compound; symmetry; system; functional; remark; result; measured
rubidium barium tin fluoride (Rb2BaSnF6); R3, rhombohedral; -; r2SCAN meta-GGA; -; static relative permittivity 11; -
potassium sodium barium phosphide (KNa3BaP2); R3m, rhombohedral; -; r2SCAN+rVV10 with independent particles and HSE06's gap, where absorption reaches 1 per μm; by direct transitions alone, 0.10 eV above the indirect gap; absorption onset (α = 1 μm⁻¹) 1.56 eV; -
AlV2C MAX phase; P63/mmc, hexagonal; -; r2SCAN+rVV10; -; "spin polarization of the current (negative for minority spin) 0.0 %; rms electron velocity at the Fermi level 3.50 10⁵ m/s; ħω_p (minimum over directions) 2.17 eV; ρλ 11.6 10⁻¹⁶ Ω m²; ρ_0λ along the optimal transport axis 8.8 10⁻¹⁶ Ω m²; worst-axis ρλ product 33.5 10⁻¹⁶ Ω m²"; -
LaSCl; P4/nmm; -; r2SCAN+D4; -; average volume per atom 27 Å3/atom; LaSCl (Pbcm): volume = 28.01 Å³/atom (diffraction)
La-Th-Tl compound La5ThTl2; P4/mmm, tetragonal; -; GGA-PBEsol; -; E_form -0.2 eV per atom; -
potassium palladium fluoride (K2PdF6); P-3m1, trigonal; -; r2SCAN+rVV10; -; magnetic moment per atom 0.0 μ_B/atom; -
barium tantalum tungsten oxide (Ba4Ta2WO12); R-3m, rhombohedral; -; HSE06 hybrid DFT; -; theoretical electronic band gap 4.0 eV; -
Ca3S2Br2; R-3m, rhombohedral; -; derived from a calculation of masses (PBEsol's bands fitted to HSE06's, without spin-orbit coupling); -; limited conduction-band DOS effective mass from HSE06 0.99 m_e; -
LiAlP2Se6; P312; -; rev-vdW-DF2; -; average volume per atom 23 Å3/atom; -
Ga4SeS3; R3m; -; r2SCAN+rVV10; -; E_form -0.7 eV per atom; -
scandium rhodium oxide (ScRhO3); R3c, rhombohedral; start: r²SCAN; G0W0@r2SCAN; -; "lowest direct E_g^QP (G0W0 from r2SCAN) 2.50 eV; G₀W₀/r²SCAN gap difference E_g(direct) − E_g(fundamental) 0.06 eV"; -
BaIn3Sn; I4mm; -; r2SCAN meta-GGA; -; "crystallographic density D_x 6.40 g/cc; energy above the lowest-energy combination of other phases 16 meV per atom; atomisation energy per atom 2.97 eV per atom; N(E_F) 0.26 per eV per atom"; -
β-Ga2Se3; Cc, monoclinic; -; HSE06 hybrid DFT; -; average volume per atom 26 Å3/atom; volume = 24.56 Å³/atom (diffraction)
AlHSe; P3m1, trigonal; -; r2SCAN+rVV10; -; E_form -0.5 eV per atom; -
platinum sulfide (PtS); P42/m, tetragonal; -; r2SCAN+D4, averaged at 300 K; -; avg. m_h* 0.99 m_e; -
Ba-Pd-Cd compound BaPd2Cd2; P4/mmm, tetragonal; -; r2SCAN meta-GGA; -; "crystallographic density D_x 7.90 g/cc; energy above the lowest-energy combination of other phases 29 meV per atom; atomisation energy per atom 2.98 eV per atom; N(E_F) 0.34 per eV per atom"; -